DFT results

DFT-PBEsol predicts that LaYCu2O4 in P-3m1 (1 + 1 superlattice) has an electron effective mass m* of 0.82 m_e. PET-OMAD-S (machine-learned potential) predicts that ordered HgPbS0.5Se0.5Te in No. 35 has a lowest optical phonon frequency at Γ (imaginary shown as negative) of 13.89 cm^-1. DFT-PBEsol predicts that Cd3Mg2Se6Zn in No. 115 has an enthalpy of formation of -0.79 eV per atom. MGGAC predicts that AgH3Pd in No. 194 (fixed KPdH3 cell) has a D(E) averaged from about 0.2 eV below to about 0.2 eV above EF of 0.101 states/eV per atom. DFT-PBEsol predicts that Cl5NbRb2Se in No. 107 has a bulk modulus K of 13 GPa. DFT (LDA) gives MgO3Si post-perovskite a theoretical energy band gap of 5.13 eV. Measurements on MgO3Si (enstatite, Pbca) find a band gap of 8.8 eV (300 K, normal-incidence specular reflectance). DFT-r2SCAN gives O2Si in No. 82 (remark: without LO-TO splitting) an ω_max(Γ) of 1191 cm^-1. In the lab, O2Si (P42/mnm) shows a highest zone-centre phonon of 966.2 cm⁻¹ (Raman). DFT-PBEsol predicts that AlPdTe4 in No. 2 has a D(E) averaged from about 0.4 eV below to about 0.4 eV above EF of 0.463 states/eV per atom.